Calculated properties

| formula | symmetry | system | functional | remark | low-frequency dielectric constant | measured |
|---|---|---|---|---|---|---|
| orthorhombic Zn₄SSe₂Te | Pmm2, orthorhombic | at 2 GPa | PBEsol | doubtful: the k-mesh, or the interpolation on it, may be too coarse | 10 | - |
| trigonal NaLiV₂S₄ | P3̄m1, trigonal | - | r²SCAN+D3(BJ) | doubtful | 17 | - |
| H-type La₂Si₂O₇ | P1̄, triclinic | +1.6% strain along the [010] axis, no transverse cell relaxation | PBEsol | - | 16 | - |
| monoclinic KLiCdS₂ | C2/m, monoclinic | - | PBEsol | - | 9 | - |
| cubic CsH | Pm3̄m, cubic | - | LDA | - | 12 | - |
| Zr2PtNiSi2 | R3m | - | PBEsol | doubtful | 23 | - |
| rhombohedral SrIn₂CdCl₆ | R3, rhombohedral | - | PBEsol | - | 16 | - |
| alpha-alane (AlH₃) | - | at 10 GPa | PBEsol | - | 14 | - |
| rhombohedral ZnInPTe | R3m, rhombohedral | - | N12 | doubtful | 13 | - |
| monoclinic CaZnV₂O₇ | C2, monoclinic | - | PBEsol | - | 14 | - |
| monoclinic SrBaO₄ | C2/m, monoclinic | - | PBEsol | - | 15 | - |
| tetragonal Mg₂SnSiN₄ | I4̄, tetragonal | uniaxial [001] strain of -1% | PBEsol | - | 9 | - |
| BaSrCuAsO | P-1 | - | PBEsol | doubtful | 25 | - |
| RbClF | I4/mmm | - | PBEsol | - | 9 | - |
| rock-salt RbF | Fm-3m | - | PBEsol | - | 7 | static permittivity 5.99 (4.2 K) |
| tetragonal Bi₃O₄Br | P4/mmm, tetragonal | - | PBEsol | - | 34 | - |
| orthorhombic KAlO₂ | - | - | PBEsol | - | 8 | - |
| rhombohedral CsNbO₃ | R3m, rhombohedral | - | r²SCAN+D3(BJ)-ATM | - | 11 | - |
| trigonal MgZnO₂ | P3m1, trigonal | - | PBEsol | - | 8 | - |
| cubic KSbF₆ | Fm3̄m, cubic | - | PBEsol | - | 3 | - |
| KSeO4 | P-1 | - | PBEsol | - | 6 | - |
| tetragonal LiAgScAlS₄ | I4̄, tetragonal | - | PBEsol | - | 8 | - |
| rhombohedral Ge₃Si₃N₈ | R3, rhombohedral | +1.5% biaxial (0001) strain at constant perpendicular cell length | PBEsol | - | 11 | - |
| monoclinic K₃GaH₂F₄ | C2/m, monoclinic | - | PBEsol | - | 9 | - |
| MgZn3O4 | Cm | - | PBEsol | doubtful | 9 | - |
| hexagonal BaHSeI | P6₃mc, hexagonal | - | PBEsol | - | 7 | - |
| matlockite-type BaFBr | P4/nmm | - | PBEsol | - | 9 | - |
| tetragonal GaAl₄P₅ | I4̄m2, tetragonal | - | PBEsol | - | 11 | - |
| monoclinic CO₂ | P2₁/c, monoclinic | - | PBEsol | - | 6 | CO2 (Pa-3): static permittivity 2.12 (polycrystal, 96% dense, time-domain reflectometry) |
| rhombohedral Ba₂AsBr | R3̄m, rhombohedral | - | PBEsol | doubtful | 15 | - |
| monoclinic YSc₂AlN₄ | Cm, monoclinic | - | PBEsol | doubtful | 46 | - |
| orthorhombic Zn₃HgS₃Se | Amm2, orthorhombic | - | PBEsol | doubtful | 12 | - |